Simulation summary

DFT-PBE gives AuSb2 in Pa-3 (at 2 GPa) a volume per atom of 25.3 Å3/atom. In the lab, AuSb2 (Pa-3) at ambient pressure shows a volume of 24.60 Å³/atom (diffraction). DFT-PBEsol gives NbTiC in P3m1 an E_form of -0.60 eV atom⁻¹. DFT-PBEsol predicts that Ru₃Nb₂Ti in P4/mmm has a bulk modulus of 249 GPa. DFT-PBEsol gives wurtzite ZnO (under 8 GPa pressure) (remark: doubtful) a lattice thermal conductivity κL along c at 300 K of 47.98 W m⁻¹ K⁻¹ and an orientation-averaged phonon thermal conductivity at 300 K for isotopically pure material of 45.84 W m⁻¹ K⁻¹. Measurements on ZnO (P63mc) at ambient pressure find a thermal conductivity of 54 W/(m K) (single crystal, along c, 300 K). PET-MAD-S 1.6 (machine-learned potential) predicts that ZnBeSeTe in R3m (-3% equibiaxial strain in (0001)) has an E(ε) − E(0) of 17.51 meV atom⁻¹ and a mean in-plane stress σ∥ (positive = tensile) of -4.359 GPa. PET-OMAD-S (machine-learned potential) predicts that dhcp La in P63/mmc (remark: doubtful: it relaxed to a cell whose proportions differ from the given one's by over 8%) has a C44 of 2.01 GPa, a Poisson's ratio (Voigt–Reuss–Hill average) of 0.455, an aggregate compressional wave velocity VP of 2.179 km s⁻¹, a transverse wave speed cT in a polycrystalline solid of 0.629 km s⁻¹ and a θD^el of 66.10 K. Experimentally, La (P63/mmc) has a Poisson's ratio of 0.28 (α, dhcp), a longitudinal speed of sound of 2770 m/s (α), a transverse speed of sound of 1540 m/s (α) and a Debye temperature of 150 K (compiled low-temperature limit). GW (G0W0 from PBE) predicts that KH in Fm-3m (on the lattice of RbH) has a computed smallest direct gap of 5.983 eV. DFT-PBEsol gives w-BN in P6₃mc (+1% equibiaxial strain in (101̄0)) a lowest ω_opt(Γ) (< 0 if imaginary) of 465.8 1/cm, a κl,avg (300 K) of 643.2 W m⁻¹ K⁻¹, a κL perpendicular to c at 300 K of 661.2 W m⁻¹ K⁻¹, a lattice thermal conductivity κL along c at 300 K of 607.4 W m⁻¹ K⁻¹ and an orientation-averaged phonon thermal conductivity at 300 K for isotopically pure material of 1214 W m⁻¹ K⁻¹. Experimentally, unstrained BN (P63/mmc) has a thermal conductivity of 420 W/(m K) (in the basal plane, 295 K, time-domain thermoreflectance) and a thermal conductivity of 4.8 W/(m K) (along c, 295 K, time-domain thermoreflectance). Experimentally, unstrained BN (cubic, F-43m) has a thermal conductivity of 6 W/(cm K) (300 K). DFT-PBEsol gives Nb₂Ta in Fd3̄m an average DOS within approximately ±0.2 eV of the Fermi level of 0.725 states/eV per atom, a Hill shear modulus of 62.60 GPa, a Hill-averaged Young's modulus of 169.5 GPa, a C11 of 284.9 GPa, a C12 of 148.3 GPa and a C44 of 59.04 GPa. DFT-PBEsol predicts that ZrWN in P4/nmm (remark: without LO-TO splitting) has a highest-frequency Γ mode without LO–TO splitting of 451 1/cm. DFT-PBEsol gives RuZr₂C in P6₃/mmc a bulk modulus of 189 GPa. PBE+SOC predicts that fcc Au has an average DOS within approximately ±0.2 eV of the Fermi level of 0.296 states/eV per atom and a Fermi-surface average of vF of 13.01 10⁵ m/s.